compound	symmetry	case	theory	result	measured
K2FeCl5	P4/mmm	-	r²SCAN+U	ρ_calc 2.23 g/cm3; E_hull (compound itself excluded from the hull) 25 meV/atom	-
Li3InP2	I-42d, tetragonal	-	r2SCAN	ρ_calc 3.03 g/cm3; E_hull (compound itself excluded from the hull) -54 meV/atom; cohesive energy per atom 3.03 eV per atom	-
CaGa2Te4	P4/nbm	-	r²SCAN+rVV10	atomic volume 30.9 Å3/atom	-
KNaLu2Te4	R-3m, rhombohedral	-	r²SCAN+rVV10	atomic volume 31.8 Å3/atom	-
Cs7Sm2Zn7	P-3m1, trigonal	-	r2SCAN	E_form -0.08 eV per atom	-
LaMnCoGe2	P4/nmm	-	r2SCAN	E_form -0.60 eV per atom	-
Cr2O2(CO3)	C2/c, monoclinic	-	r2SCAN	atomic volume 9.3 Å3/atom	-
CaGaSiH	P3m1	-	r²SCAN+rVV10	atomic volume 16.8 Å3/atom	volume = 17.26 Å³/atom (diffraction)
ZrTi2N4	Pnma, orthorhombic	-	r2SCAN	atomic volume 12.4 Å3/atom	-
Li3V5O8	P2, monoclinic	-	r²SCAN+U	atomic volume 9.2 Å3/atom	-
TaOs3	Pm-3m, cubic	-	r2SCAN	E_form -0.15 eV per atom	-
CsCr(CO3)2	R-3	-	HSE06	HSE06 band gap 4.66 eV	-
AgCoP2Se6	P-31c, trigonal	start: r²SCAN	GW (G0W0@r²SCAN)	computed bandgap 1.06 eV	-
YNi3Zn2	P6/mmm	no spin	r2SCAN	bulk modulus K 135 GPa	-
CsNaBr2	P4/mmm, tetragonal	-	r²SCAN+rVV10	ρ_calc 3.48 g/cm3; E_hull (compound itself excluded from the hull) 96 meV/atom; cohesive energy per atom 3.05 eV per atom	-
CeTa4B4	Pmmn, orthorhombic	-	PBE	E_form -0.66 eV per atom	-
hexagonal La2O3	P-3m1, trigonal	-	r2SCAN	computed Eg^dir 4.35 eV	La2O3 (C-form, Ia-3): optical gap = 5.6 eV (film, onset of strong absorption, UV absorption edge)
alpha-Fe2O3	R-3c, rhombohedral	transition: Néel	r²SCAN linear response, mean field	molecular-field Néel point from a linear-response calculation 1304 K	-
CsTaB2O6	Amm2, orthorhombic	-	PBEsol	E_form -2.64 eV per atom	-
Be2Sb2O7	P-1, triclinic	-	r2SCAN	computed bandgap 3.15 eV	-
Mn3ScAl4O12	Im-3	-	r²SCAN+U	E_form -2.90 eV per atom	-
Y2SiIBr	P3m1, trigonal	-	r2SCAN	E_form -1.48 eV per atom	-
K2NbVCl6	C2/m	-	r²SCAN+U+rVV10	maximum local moment m_max 2.37 μ_B; magnetisation μ0M 0.00 T	-
Cr(SeO4)F	C2/c	-	r²SCAN+U	E_form -1.57 eV per atom	-